Experimentally, SiO2 (P3221) has a band gap of 9.0 eV (quartz, approximate). With r²SCAN, we obtain for alpha-quartz silicon dioxide a computed VBM–CBM gap of 6.59 eV. Calculations on ordered K<sub>0.5</sub>Na<sub>0.5</sub>I [R-3m, No. 166] with r²SCAN yield a computed VBM–CBM gap of 4.56 eV. With HSE06@PBE, we obtain for MgZnSnGeO6 [R3] a computed VBM–CBM gap of 4.19 eV. As measured, CuCrS2 (R3m) has a band gap of 0.83 eV (nanostructure, UV-vis-NIR absorption). With WC, we obtain for the (11-20) face of copper chromium disulfide (CuCrS<sub>2</sub>) [R3m, No. 160] (film thickness 6.9 Å) a computed VBM–CBM gap of 0.00 eV. With HSE06, we obtain for Ge3Sn [P3m1] (remark: doubtful: the step to a band edge, which was taken from another method's bands, may not hold here) a computed VBM–CBM gap of 0.00 eV. In the lab, BN (R3m) shows an optical gap of 6.15 eV (film, 1 layer, 4 K, deep-UV reflectance contrast). Calculations on a sheet of r-BN [R3m] (3 layers) with PBE0@PBE yield a computed VBM–CBM gap of 6.32 eV. In experiments on bulk OsP2 (C18, Pnnm), the band gap is 1.2 eV. With HSE06, we obtain for the (010) surface of marcasite-type OsP2 [Pnnm] (8.8 Å film) a computed VBM–CBM gap of 0.70 eV. With PBE, we obtain for the (10-10) surface of RuIr [P-3m1] (9.4 Å film) a computed VBM–CBM gap of 0.00 eV. Experimentally, In0.5Ga0.5P (alloy, F-43m) has a band gap of 1.98 eV. Calculations on CuAu-type In<sub>0.5</sub>Ga<sub>0.5</sub>P with PBEsol yield a computed VBM–CBM gap of 0.91 eV. With LDA, we obtain for Al1 As3 In2 [I-4m2, No. 119] (remark: doubtful: the gap is so narrow that the bands may be crossed or inverted) a computed VBM–CBM gap of 0.10 eV. Calculations on Ge3SiO8 [Pmmm] with r²SCAN yield a computed VBM–CBM gap of 2.55 eV. Calculations on a thin film exposing the (10-10) face of N3 Nb2 Ta1 (approximately 7 Å in thickness, {11-20}-oriented in the parent hexagonal frame, carbon in place of the outermost nitrogen) with PBE yield a computed VBM–CBM gap of 0.00 eV.